crystal, space group, case, method, remark, result, lab value
Ge2MgO6Zn, R3, -, PBE0+D3(BJ), -, calculated max. energy gap near EF 5.674 eV; calculated E_gap (HOMO-LUMO) 5.674 eV, -
ordered GaSe0.75S0.25, P3m1, -, revPBE+D3(BJ), -, calculated max. energy gap near EF 0.976 eV; calculated E_gap (HOMO-LUMO) 0.976 eV, -
Mg5O6Zn, Cm, -, PBE0@PBE, -, calculated max. energy gap near EF 5.215 eV; calculated E_gap (HOMO-LUMO) 5.215 eV, -
BiBr3, P-31m, "Te_Br defect, dopant: Te, 5.56%", PBE0@PBE, doubtful, calculated max. energy gap near EF 2.406 eV, -
ordered W0.5Mo0.5S2, P-6m2, "Li_i (q = 0) defect, 24-atom supercell", PBE+D3(BJ), -, calculated max. energy gap near EF 0.752 eV; calculated E_gap (HOMO-LUMO) 0.000 eV, "undoped W0.5Mo0.5S2 (alloy, P63/mmc): band gap 1.4 eV (photoluminescence at ambient conditions)"
ordered W0.75Mo0.25Se2, Pmm2, "As_Se defect (site 1 of 4), on 1 of 16 sublattice sites", GFN1-xTB (tight binding), -, calculated max. energy gap near EF 0.325 eV; calculated E_gap (HOMO-LUMO) 0.000 eV, -
H4O3Sr, Pmc2_1, -, HSE06@PBE, -, calculated max. energy gap near EF 6.247 eV; calculated E_gap (HOMO-LUMO) 6.247 eV, -
CdO3Sn, R32, -, DFT (PBE), -, calculated max. energy gap near EF 0.525 eV; calculated E_gap (HOMO-LUMO) 0.525 eV, CdO3Sn (Pnma): optical gap 3.0 eV (at an unstated temperature)
InS, Pnnm, -, r2SCAN+D3(BJ), -, calculated max. energy gap near EF 1.497 eV; calculated E_gap (HOMO-LUMO) 1.497 eV, band gap 1.9 eV (orthorhombic)
GaNaSe2, I4/mcm, -, DFT-LDA, -, calculated max. energy gap near EF 1.509 eV; calculated E_gap (HOMO-LUMO) 1.509 eV, -
YOCl, P4/nmm, "neutral Cl vacancy, 24-atom cell", PBE0@PBE, -, calculated max. energy gap near EF 4.320 eV; calculated E_gap (HOMO-LUMO) 1.626 eV; M_tot per cell 1 μB; maximum local spin moment 0.036 μB, -
zincblende CSn, -, -, revPBE, -, calculated max. energy gap near EF 0.661 eV; calculated E_gap (HOMO-LUMO) 0.661 eV, -